First-principles data

According to GGA-PBEsol, Re₃CdGe₂ in P6/mmm has a density of states N(E) averaged over approximately E_F ± 0.4 eV of 0.625 states/eV per atom, a polycrystalline shear modulus in the Voigt-Reuss-Hill approximation of 86.26 GPa, a Hill-averaged Young's modulus of 226.0 GPa, an elastic stiffness c11 of 364.4 GPa, an elastic stiffness c12 of 159.0 GPa and an elastic stiffness c13 of 107.0 GPa.

According to HSE, ordered PdSe₀.₅S₁.₅ in P2₁ has a theoretical largest gap near E_F of 1.122 eV and a theoretical occupied-unoccupied gap of 1.122 eV.

At the GW (G₀W₀@PBE) level, chalcopyrite CuGaSe2 in I-42d shows a theoretical largest gap near E_F of 0.686 eV and a theoretical occupied-unoccupied gap of 0.686 eV. Experimentally, it has a band gap of 1.68 eV (bulk).

According to r²SCAN, a neutral Ga-on-Zn antisite in ZnGa2O4 in Imma (28-atom cell) has a theoretical largest gap near E_F of 1.838 eV and a theoretical occupied-unoccupied gap of 0.000 eV.

At the r²SCAN level, CoVO₄ in C2/m shows a V/N of 10.5 Å³ per atom.

According to r²SCAN, CrPd3Au in C2/c (remark: not the ground state) has a minimum distance between any two atoms of 2.750 Å.

At the r²SCAN level, the (101) EuFe₂P₂ surface in I4/mmm (3.5 Å thick) shows a magnetization M of 2.42 μ_B/atom.

According to HSE, the (112̄0) LaYCu₂O₄ surface in P3̄m1 (9.2 Å thick) has an E_surf of 0.80 J m⁻².

According to HSE, the (100) FeCuAl surface in P4/nmm (5.8 Å thick) has an electron work function of 3.70 eV.

At the GGA-PBEsol level, Rh substituting for Ir in Rb3IrO4 in I4/mmm (1 in 4) shows a density of states N(E) averaged over approximately E_F ± 0.4 eV of 0.409 states/eV per atom, a spin polarization around the Fermi energy of 85.88 %, a cell spin magnetic moment of 8 μ_B and a maximum site-projected spin moment of 0.989 μ_B.

According to HSE12s, the (101) Rh₅Pd surface in P4/mmm (10.4 Å thick) has a density of states N(E) averaged over approximately E_F ± 0.2 eV of 0.874 states/eV per atom.

At the HSE level, Ba₃In₂As₄ in C2/m shows a theoretical min. direct gap of 0.830 eV.

According to GGA-PBEsol, LaZrCu in Cmcm has a V/N of 22.3 Å³ per atom.

At the r²SCAN level, Hg_In (site 2 of 4) in In₄Ga₂AsSb₅ in P3m1 (1 of 12 replaced) (remark: doubtful) shows a cell spin magnetic moment of 0.095 μ_B and a maximum site-projected spin moment of 0.011 μ_B.

According to GAM, Ag substituting for Pd in HfPdCu in P4/nmm (1 in 8) has a density of states N(E) averaged over approximately E_F ± 0.4 eV of 0.432 states/eV per atom.

According to BEEF-vdW, the (100) Fe₂IrRh₆ surface in C2/m (12.4 Å thick) has a magnetization M of 0.68 μ_B/atom.

According to PET-MAD-S 1.6 (machine-learned potential), a neutral F interstitial in Pb4SnS4Se in Cm (30-atom cell, from the pure elements) has a ΔE_f of -2.81 eV.

According to HSE12s, Mn_Ti in TiAl₂ in P6₃/mmc (1 of 12 replaced) has a spin polarization around the Fermi energy of 17.06 %, a cell spin magnetic moment of 2.255 μ_B and a maximum site-projected spin moment of 4.471 μ_B.

At the r²SCAN level, neutral V_Pb in Mg₄PbP₂As₂ in P4/mmm (supercell of 36 atoms) shows a density of states N(E) averaged over approximately E_F ± 0.4 eV of 0.510 states/eV per atom.

According to SevenNet-0 (machine-learned potential), Mg₃Ru₂PtSn₃ in P6̄2m has a polycrystalline shear modulus in the Voigt-Reuss-Hill approximation of 32.84 GPa, a Hill-averaged Young's modulus of 88.82 GPa, an elastic stiffness c11 of 166.3 GPa, an elastic stiffness c12 of 80.92 GPa, an elastic stiffness c13 of 80.70 GPa and an elastic stiffness c33 of 108.1 GPa.

According to MACE-MPA-0 (machine-learned potential), Cs₄RhO₄ in C2/m has a polycrystalline shear modulus in the Voigt-Reuss-Hill approximation of 5.76 GPa, a Hill-averaged Young's modulus of 15.64 GPa, a ν (Hill average) of 0.356, a longitudinal wave velocity of the polycrystalline aggregate of 2.278 km/s, a v_t (polycrystal) of 1.077 km/s and a Debye characteristic temperature from elastic data of 121.9 K.

At the GGA-PBEsol level, scheelite ErVO₄ shows a length of lattice vector a of 4.993 Å, a c of 11.02 Å, a ρ of 6.823 g/cm3, a ⟨d_NN⟩ of 1.825 Å and a minimum distance between any two atoms of 1.724 Å. In the lab, it shows a = 5.003 Å (X-ray diffraction).

According to HSE, Zn_Ga in RuPdGaAl in F4̄3m (1 of 8 replaced) has a density of states N(E) averaged over approximately E_F ± 0.4 eV of 0.237 states/eV per atom.

According to HSE, Nb₅B₂P in I4/mcm has an elastic stiffness c33 of 459.2 GPa, an elastic stiffness c44 of 195.1 GPa and a ν (Hill average) of 0.210.

At the DSH level, neutral Cs_Rb in CsRbPtC₂ in P3m1 (supercell of 30 atoms) shows a theoretical largest gap near E_F of 2.756 eV and a theoretical occupied-unoccupied gap of 2.756 eV.

At the r²SCAN level, Cu₂Ga₆As₃PTe₄ in Fmm2 shows a harmonic mean of the directional hole effective masses of 0.138 m_0 and a ΔH_mix relative to CuGa₃As₂Te₂ (P4̄m2) and CuGa₃P₂Te₂ (P4̄m2) of 0.824 meV atom⁻¹.

At the HSE level, Sc₂AsPO₈ in Amm2 (remark: doubtful: it includes the strain energy of another functional's geometry) shows a ΔH_mix relative to ScPO₄ (Cmcm) and ScAsO₄ (Cmcm) of 7.795 meV atom⁻¹.

According to GGA-PBEsol, Sc₂FeAl₄Ge₂ in I4/mmm (remark: without LO-TO splitting) has an ω_max(Γ) of 400 cm^-1.

At the r²SCAN level, B_Si in ordered Ge₀.₈₇₅Si₀.₁₂₅ in P2₁/m (1 of 4 replaced) shows a length of lattice vector a of 9.409 Å, a unit-cell edge length b of 3.932 Å, a c of 9.432 Å, a doped-site bond distance d_avg, averaged over the 4 nearest neighbours of 2.128 Å and a relative change in volume per atom of -2.814 %.

According to GGA-PBEsol, Cr₄Fe₅ in I4/mmm has a ΔE_f of 0.05 eV/atom.

At the rev-vdW-DF2 level, As9SeS5 in Cm (remark: doubtful: a label or description may not fit the structure that was computed) shows a ΔH_mix relative to As₃Se₂ (R3̄m) and As₃S₂ (R3̄m) of 0.271 meV atom⁻¹.

According to HSE, the (100) surface of Ga2MnWO8 in Cmmm (9.5 Å film) has a theoretical VBM–CBM gap of 0.89 eV.